DFT results

compound  symmetry  case  experiment  theory  remark  calculated direct band gap [eV]
ordered Hf0.5Ti0.5O2  Pc  -  -  LDA+U  -  3.219
wurtzite MgSe  P63mc  +4.5% biaxial strain in the (11-20) plane  unstrained MgSe (zincblende, F-43m): band gap = 4.0 eV  HSE03  -  2.942
ordered AlP0.6As0.4  I-4m2  -2.25% biaxial strain in the (110) plane  -  HSEsol  -  2.015
RbAgS  P4/nmm  -  -  GW (G₀W₀@PBE)  -  1.482
ordered Sc0.5Ga0.5N  P3m1  -  -  HSE  -  3.544
PtPdSe2S2  P21/c  -0.8% biaxial strain in the (001) plane  -  GGA-PBE  doubtful: it relaxed to a cell whose proportions differ from the given one's by over 8%  0.990
LaYHf2O7  Imma  +1% biaxial strain in the (100) plane, other dimensions held  -  PBE0@PBE  -  6.244
AgAuS  Cmcm  -  -  HSE  -  0.831
TiSnS4  -  freestanding sheet, +1% biaxial strain in its plane  -  HSE  -  1.577
LaHfNO2  Pmma  -  LaHfNO2 (Pnma): band gap = 3.35 eV  TPSS  -  1.308
HfSnS2Se2  P3m1  +1.5% biaxial strain in the (0001) plane  -  HSE06@PBE  -  2.107
ordered Hf0.75Zr0.25O2  Amm2  +0.8% biaxial strain in the (001) plane  -  GGA-PBEsol  -  4.354
PbSnSSe  R3m  +1% biaxial strain in the (0001) plane  -  optB88-vdW  -  0.325
ZrSi5N8  I-4  -0.75% biaxial strain in the (001) plane  -  HSE06@PBE  -  4.884
ZrSiO4  I41/amd  +1.5% uniaxial strain along [001], other dimensions held  -  PBE0@PBE  -  7.920
GaP  -  on the lattice of GaAs  unstrained GaP (zincblende, F-43m): smallest direct gap = 2.78 eV (300 K, at zone centre)  HSE06@PBE  -  1.637
ScAlO3  R32  -  -  HSE  -  6.465
SrAs2O6  P-31m  -  -  GGA-PBE  -  3.518
rock-salt BaSe  Fm-3m  -  smallest direct gap = 3.66 eV (NaCl type, single crystal, 2 K, direct gap at X point)  AM05  -  2.119
Cs2Au2Br3Cl3  Fmm2  -3.6% biaxial strain in the (100) plane, other dimensions held  -  SCAN  -  0.365
ordered Sn0.5Ge0.5S  -  freestanding sheet, on the lattice of SnGeSe2  -  HSE06@PBE  -  2.227
SbAsN2  -  freestanding sheet  -  HSE06@PBE  -  2.724
GaAl2As3  P3m1  -1.2% biaxial strain in the (0001) plane  -  GGA-PBEsol  -  1.172
BaCdBiF  P4/nmm  +2% uniaxial strain along [001], other dimensions held  -  PBE0@PBE  -  1.473
In2AlAs3  I-4m2  -  -  HSE06@PBE  -  0.976
BaHfSi3O9  P-6c2  +0.8% biaxial strain in the (0001) plane  -  HSE06@PBE  -  6.600
Al4B4P5As3  P3m1  -  -  HSE  -  0.551
Ge2ZrTiO6  I4mm  -  -  PBE0  -  4.441
Bi2Se2Te  -  freestanding sheet  -  HSE06@PBE  -  1.756
Li2TeO3  Cc  -  -  PBE0@PBE  -  4.923
ordered Si0.5Sn0.5  P-6m2  -  -  SCAN  -  0.438
ordered W0.5Mo0.5O3  -  freestanding sheet, +0.8% biaxial strain in its plane  -  GGA-PBEsol  doubtful  2.463